First-principles data

Au2Co2GaSb [P-6m2] | DFT-PBEsol | volume per atom 15.0 Å³/atom
CoGe3Pd2Ti3 [Amm2] | PET-OMat-S (machine-learned potential) | volume per atom 15.2 Å³/atom
Al2AuCo2FeTi2 [P-4m2] | DFT-PBEsol | volume per atom 13.0 Å³/atom
Cl3N3W2 [Pm] | rVV10 | volume per atom 17.3 Å³/atom
BiCo2GaNb2 [I-42d] | DFT-r2SCAN | volume per atom 16.9 Å³/atom
η-O3U | DFT-PBEsol | volume per atom 13.2 Å³/atom; vs expt.: O3U (Pm-3m): volume 17.82 Å³/atom (diffraction)
AlSb [Cm] | DFT-PBEsol | volume per atom 24.3 Å³/atom; vs expt.: AlSb (F-43m): volume 28.86 Å³/atom (diffraction)
NdO6RuSr2 [Fm-3m] | SOGGA11 (remark: doubtful) | volume per atom 14.2 Å³/atom